Computed values

We ran r²SCAN+SOC on KAg₂SbSe₄ (I-42m) (+0.5% equibiaxial strain in (100)) and found that its calculated direct gap Eg,dir is 0.902 eV.
We ran HSE on Rb₂AsCl₅ (I4mm) and found that its calculated direct gap Eg,dir is 4.367 eV.
We ran MS-B86bl on BaCa₄Cd (P4/mmm) (+3% equibiaxial strain in (001)) and found that its average DOS within approximately ±0.2 eV of the Fermi level is 1.012 states/eV per atom and its half-trace of the in-plane stress tensor (compression negative) is 0.840 GPa.
We ran rVV10 on WSnMo₂S₈ (P-6m2) (remark: without LO-TO splitting) and found that its top zone-centre optical mode is 424 cm⁻¹.
We ran LDA on ordered PbMnS₁.₅Te₀.₅ (Pm) and found that its mean atomic volume is 24.1 Å³/atom.
We ran MVS on Cs₂Rb₂NaAg₃S₄ (Fmm2) and found that its hole effective mass (harmonic mean over directions) is 1.093 m_0.
We ran r²SCAN on ScTiZr₆Cu₄ (I4mm) (+1.2% equibiaxial strain in (001)) and found that its mean atomic volume is 18.9 Å³/atom.
When MgAg₂Cu (I4/mmm) is calculated with EAM (force field), the mean atomic volume is 17.0 Å³/atom.
We ran WC on alpha-Sn (-3% [110] uniaxial strain, lateral dimensions fixed) and found that its average DOS within approximately ±0.2 eV of the Fermi level is 0.075 states/eV per atom.
We ran GGA-PBEsol on La₂PtAg₃ (Pmm2) and found that its mean atomic volume is 23.2 Å³/atom.
When ZrHfNbN₃ (P3m1) (-0.75% equibiaxial strain in (0001)) is calculated with r²SCAN, the a-axis length is 3.170 Å, the c-axis length is 7.835 Å, the density ρ is 9.854 g/cm³, the mean nearest-neighbour distance is 2.227 Å, the minimum first-shell distance around Nb is 2.223 Å and the maximum distance from Nb to its first-shell neighbors is 2.261 Å.
When BaCrF₆ (R-3m) (+1% equibiaxial strain in (0001)) is calculated with GGA-PBEsol, the lowest optical-branch frequency at the BZ center (negative for an imaginary mode) is 31.48 cm⁻¹.
We ran PBEsol+SOC on CoCuAl₂ (P4/mmm) (at the lattice parameters of TiCuAl₂) and found that its calculated band gap is 0.00 eV.
When AgCuZnSiSe₄ (I-4) (biaxially strained by +1% in the (100) plane, cell otherwise fixed) is calculated with HSE12, the lowest optical-branch frequency at the BZ center (negative for an imaginary mode) is 53.69 cm⁻¹.
When LaRhAs (I41md) (-2.25% biaxial strain in the (001) plane, other dimensions held) is calculated with rVV10, the average DOS within approximately ±0.2 eV of the Fermi level is 0.546 states/eV per atom.
When ordered Cs₁.₅Li₀.₅Mo₀.₅W₀.₅O₄ (P3m1) is calculated with GGA-PBEsol (remark: doubtful), the hole effective mass (harmonic mean over directions) is 6.457 m_0.
When Mg₂Zr₂Au₂AgZn (P-4m2) is calculated with PET-MAD-S 1.6 (machine-learned potential), the formation energy per atom is -0.42 eV/atom.
We ran GGA-PBEsol on In5GaP6 (C222) and found that its compression modulus is 69 GPa.
We ran PET-OMat-S (machine-learned potential) on arsenopyrite-type FeAsTe (uniaxial strain ∥ [010]: -3%) (remark: without LO-TO splitting) and found that its top zone-centre optical mode is 323 cm⁻¹.
We ran PET-MAD-S 1.6+D3(BJ) (machine-learned potential) on InGa4BSb6 (P3m1) and found that its shear modulus (VRH average) is 30.37 GPa, its Young's modulus (Voigt–Reuss–Hill average) is 76.71 GPa, its second-order elastic constant C11 is 95.86 GPa, its second-order elastic constant C12 is 31.54 GPa, its second-order elastic constant C13 is 28.80 GPa and its second-order elastic constant C33 is 117.1 GPa.
We ran GGA-PBEsol on SrMgAg2 (R-3m) and found that its formation energy per atom is -0.24 eV/atom.
When ordered GaTe₀.₅Se₀.₅ (R3m) (+1.5% equibiaxial strain in (0001)) is calculated with rev-vdW-DF2, the E_strained − E_unstrained is 2.859 meV/atom and the half-trace of the in-plane stress tensor (compression negative) is 1.232 GPa.
We ran r²SCAN on CuAgSn₂N₂O₂ (Pm) (remark: without LO-TO splitting) and found that its top zone-centre optical mode is 779 cm⁻¹.
When Ge₂BiSbSe₅ (Cm) (uniaxial strain ∥ [100]: -0.5%) is calculated with GW (G₀W₀@HSE06), the calculated band gap is 0.33 eV.
When HfPtCu₂ (P4/mmm) is calculated with HSE, the lowest optical-branch frequency at the BZ center (negative for an imaginary mode) is 69.53 cm⁻¹.
When HfSiO₄ (I4₁/amd) (pressure: 10 GPa) is calculated with PET-OMAD-S (machine-learned potential), the mean atomic volume is 10.3 Å³/atom. As measured, HfSiO4 (I41/amd) at ambient pressure has a volume of 10.73 Å³/atom (diffraction).
We ran GGA-PBEsol on YTe (P4/nmm) (at the lattice parameters of ScTe) and found that its ρph(300 K) in the ab plane is 13.99 μΩ·cm, its ρc (phonon-limited, 300 K) is 44.67 μΩ·cm, its dimensionless electron–phonon coupling λel-ph is 0.304 and its electronic mean free path at T = 300 K is 9.520 nm.
We ran LDA on SnMoS₄ (Cm) (+1.5% equibiaxial strain in (100)) and found that its mean atomic volume is 19.3 Å³/atom.
We ran GGA-PBEsol on Na₂Li₂HfO₄ (C2/m) (remark: without LO-TO splitting) and found that its top zone-centre optical mode is 632 cm⁻¹.
When Mg2ZrTaN4 (P2/m) is calculated with r²SCAN, the average DOS within approximately ±0.2 eV of the Fermi level is 0.199 states/eV per atom.
When Mg2Y6Ga3Si (I4mm) is calculated with GGA-PBEsol, the lowest optical-branch frequency at the BZ center (negative for an imaginary mode) is 78.01 cm⁻¹.
We ran r²SCAN+SOC on CaAg₂GaGe (I4mm) and found that its average DOS within approximately ±0.2 eV of the Fermi level is 0.395 states/eV per atom.